{"formula": "AlGaP₂", "sg": "I4̄2d, #122", "xc": "HSE06 hybrid DFT", "remark": "doubtful: it includes the strain energy of another functional's geometry", "heat of formation [eV atom⁻¹]": -0.62}
{"formula": "face-centered cubic Au", "measured": "plasma energy 9.03 eV (Drude fit by eye to infrared optical constants)", "xc": "DFT (PBEsol)", "average DOS within approximately ±0.2 eV of the Fermi level [states/eV per atom]": 0.284, "average electron speed at the Fermi level [10⁵ m/s]": 13.37, "ħω_p (directional average) [eV]": 8.929, "directionally averaged resistivity–mean free path product [10⁻¹⁶ Ω m²]": 8.362}
{"formula": "BaTiAs2O8", "sg": "P-3m1", "xc": "DD-r²SCANH", "calculated minimum vertical band gap [eV]": 5.697}
{"formula": "ScPOTeSe₂", "sg": "P1, #1", "xc": "SevenNet-l3i5 (machine-learned potential)", "heat of formation [eV atom⁻¹]": -1.00}
{"formula": "CdI2-type VI₂", "sg": "P3̄m1, #164", "xc": "rVV10", "mean atomic volume [Å³/atom]": 32.3}
{"formula": "KRb₃S₂", "sg": "P4̄m2, #115", "xc": "HSE06 hybrid DFT", "heat of formation [eV atom⁻¹]": -1.09}
{"formula": "BeMg₃N₂O", "sg": "P4/mmm, #123", "xc": "r2SCAN meta-GGA", "remark": "without LO-TO splitting", "highest optical phonon frequency at Γ [cm-1]": 1316}
{"formula": "CuF₃", "sg": "R3̄c, #167", "case": "under biaxial strain of +2.4% in the (101̄0) plane", "xc": "vdW-DF2", "energy difference ΔE with respect to the unstrained lattice [meV per atom]": 3.038, "mean in-plane stress σ∥ (positive = tensile) [GPa]": 2.138}
{"formula": "SrOF", "sg": "C2/m, #12", "xc": "r²SCAN+D3(BJ)", "conduction-band effective mass [m_e]": 1.07}
{"formula": "AlGaCu", "sg": "F4̄3m, #216", "xc": "DFT (PBEsol)", "Debye temperature (elastic) [K]": 384.2}
{"formula": "AlKS₂", "sg": "I4̄m2, #119", "xc": "B3PW91", "calculated minimum vertical band gap [eV]": 4.434}
{"formula": "Pb₂SrBaO₆", "sg": "Imm2, #44", "xc": "r2SCAN meta-GGA", "remark": "without LO-TO splitting", "highest optical phonon frequency at Γ [cm-1]": 617}
{"formula": "w-BN", "measured": "BN (hexagonal, P63/mmc): exciton binding energy 130 meV; BN (zincblende, F-43m): refractive index 2.1", "xc": "HSE06+BSE", "Eb^exc of the direct-exciton ground state [eV]": 0.591, "lowest dipole-allowed exciton energy [eV]": 9.415, "refractive index at 589 nm including excitonic effects": 2.198}
{"formula": "Cd₄MgS₂Se₃", "sg": "Imm2, #44", "case": "+3% biaxial (001) strain at constant perpendicular cell length", "xc": "r2SCAN meta-GGA", "remark": "without LO-TO splitting", "highest optical phonon frequency at Γ [cm-1]": 303}
{"formula": "TiO₂", "sg": "Fd3̄m, #227", "measured": "TiO2 (P42/mnm): exciton binding 0.004 eV (by wavelength-modulated optical absorption, on a single crystal); TiO2 (anatase, I41/amd): refractive index 2.49 (at 589 nm, bulk)", "xc": "HSE06+BSE", "Eb^exc of the direct-exciton ground state [eV]": 1.030, "lowest dipole-allowed exciton energy [eV]": 3.914, "refractive index at 589 nm including excitonic effects": 1.967}
{"formula": "CdBe₃Se₄", "sg": "P4̄3m, #215", "xc": "LAK", "E_mix (ref. BeSe and CdSe, both F4̄3m) [meV per atom]": 110.0}
{"formula": "Al₄NbZr", "sg": "P6/mmm, #191", "xc": "HSE06 hybrid DFT", "mean atomic volume [Å³/atom]": 17.0}
{"formula": "AgCuMo₈", "sg": "P1̄, #2", "xc": "HISS", "mean atomic volume [Å³/atom]": 15.3}
{"formula": "V₂O₅", "sg": "Fdd2, #43", "measured": "V2O5 (orthorhombic Pmmn): optical gap 2.08 eV (powder, 300 K, UV-vis diffuse reflectance)", "xc": "HSE06 hybrid DFT", "calculated band-gap energy [eV]": 4.37}
{"formula": "SnZn₂SiN₄", "sg": "I4̄, #82", "xc": "HSE06 hybrid DFT", "calculated minimum vertical band gap [eV]": 2.894}
{"formula": "InSb3P2As2", "sg": "Cm", "xc": "PBEsol+D3(BJ)", "remark": "doubtful: it includes the strain energy of another functional's geometry", "heat of formation [eV atom⁻¹]": 0.18}
{"formula": "sphalerite-type CdSe", "case": "under biaxial strain of -1.2% in the (110) plane", "xc": "SCAN+rVV10", "energy difference ΔE with respect to the unstrained lattice [meV per atom]": 1.642, "mean in-plane stress σ∥ (positive = tensile) [GPa]": -0.627}
{"formula": "AlGa₂N₂As", "sg": "P3m1, #156", "case": "at the lattice parameters of Ga₂AlN₂P", "xc": "r2SCAN meta-GGA", "lowest Γ-point phonon frequency excluding acoustic modes (imaginary reported as negative) [cm-1]": 43.62}
{"formula": "Mo2Sn2PtS10", "sg": "P-3m1", "xc": "rVV10", "K0 [GPa]": 45}